Formula; Space group; System; Functional; Result; experiment
2H-MoTe2; P63/mmc; -; r2SCAN+D4; volume 25.9 Å³/atom; volume = 24.96 Å³/atom (diffraction)
trigonal YCu2P2; P-3m1; -; r²SCAN; volume 16.8 Å³/atom; -
Ca6Sn2ON; Fm-3m; (110) surface; r²SCAN; specific surface energy 1.05 J/m2; -
wurtzite beryllium telluride; P63mc; -; HSE; enthalpy of formation -0.49 eV/atom; -
orthorhombic YIrGe2; Immm; -; r²SCAN; enthalpy of formation -0.88 eV/atom; -
orthorhombic CaAl6; Cmmm; -; r²SCAN; enthalpy of formation -0.09 eV/atom; -
Pd2InAl; P21; -; DFT-LDA; total magnetic moment per atom 0.00 Bohr magnetons per atom; -
orthorhombic La2HfSe5; Pnma; -; DD-RSH-CAM with spin-orbit coupling; calculated DD-RSH-CAM minimum direct gap minus fundamental gap 0.00 eV; -
ThNi2; P6/mmm; (10-11) surface, no spin; r2SCAN+rVV10; WF 3.36 eV; -
hexagonal WSe2 (tungsten diselenide); P-62c; -; optB86b-vdW; calculated Eg (direct) 1.30 eV; WSe2 (2H, P63/mmc): smallest direct gap = 1.71 eV (77 K, A exciton transition energy, exciton binding not added)
cubic TaO3 (tantalum trioxide); Pm-3m; -; r²SCAN; total magnetic moment per atom 0.25 Bohr magnetons per atom; -
tetragonal Sr4NTe2F; P4mm; -; r2SCAN+rVV10; "mass density 4.78 g/cm³; energy relative to competing phases 74 meV per atom; cohesive energy 4.34 eV/atom"; -
⅔ CF3 + ⅓ P on Ge(111); -; -; our DFT code (r2SCAN); "ionization potential (IP) 5.97 eV; χ 5.61 eV"; -
rhombohedral Ir3Te6Se2; R-3; -; r²SCAN; "maximum on-site magnetic moment 0.12 μB; magnetisation μ0M 0.02 T; Fermi-level spin polarization magnitude 46 %"; -
In primary knock-on atom in AlAs; -; -; VASP (LDA); "displacement energy Ed 11.1 eV; electron threshold energy for knock-on displacement 414 keV; E_f(FP) 5.32 eV; relaxation volume of the defect pair -5.37 Å^3"; -
tetragonal SrO2 (strontium peroxide); I4/mmm; -; r²SCAN; total magnetic moment per atom 0.00 Bohr magnetons per atom; -